Calculated properties

Within PET-OMat-S (machine-learned potential), Y3Ni13B2 (P6/mmm) (at 1.5 GPa) is found to have an atomic volume of 13 Å3/atom. Sr2GaNbN4 (P4mm) (on the lattice of Sr2GaVN4) was studied in DFT-PBEsol, where its calculated minimum direct band gap equals 0.398 eV. Within PET-OMat-S (machine-learned potential), InFe3O6 (R3) is found to have an atomic volume of 11 Å3/atom. Within DFT-PBE, Sn3Si7 (R3m) (-1% biaxial strain in the (0001) plane) is found to have a near-Fermi-level density of states (DOS, window half-width ≈ 0.2 eV) of 0.056 states/eV per atom. Li2Eu (Fd-3m) was studied in PET-OMat-S (machine-learned potential), where its K0 equals 16 GPa. Within DFT-PBEsol, lutetium pyrosilicate (Fd-3m) (-0.5% uniaxial strain along [110]) is found to have an atomic volume of 10 Å3/atom. As measured, unstrained Lu2Si2O7 (C2/m) has a volume of 12.51 Å³/atom (293 K, diffraction). Within DFT-PBE, alpha-Ga2O3 (R-3c) (-1% biaxial strain in the (11-20) plane) is found to have an atomic volume of 10 Å3/atom. In the lab, unstrained Ga2O3 (C2/m) shows a volume of 10.44 Å³/atom (273 K, diffraction). Cu5S4Te (Cm) was studied in PET-MAD-S 1.6 (machine-learned potential) (remark: without LO-TO splitting), where its ω_max(Γ) equals 346 cm^-1. Within DFT-PBE, Mn6RuPtN2 (P4/mmm) (+2% biaxial strain in the (110) plane, other dimensions held) (remark: doubtful) is found to have a mean distance to the closest neighbouring atom of 2.117 Å, a smallest first-neighbour distance of nitrogen of 1.964 Å and a longest N bond length in the first coordination shell of 1.991 Å. MgZnGe2O6 (R3) (-2.4% uniaxial strain along [11-20]) was studied in DFT-PBE, where its calculated energy band gap equals 3.1 eV. manganese selenide (P63/mmc) (+3.6% biaxial strain in the (11-20) plane, other dimensions held) was studied in MACE-MPA-0 (machine-learned potential) (remark: not the ground state), where its energy difference ΔE with respect to the unstrained lattice equals 20.70 meV per atom and its average in-plane normal stress (+ tensile, − compressive) equals 4.312 GPa. Within MACE-MPA-0 (machine-learned potential), TiTaWN3 (Pm) (at 1.5 GPa) is found to have an atomic volume of 10 Å3/atom.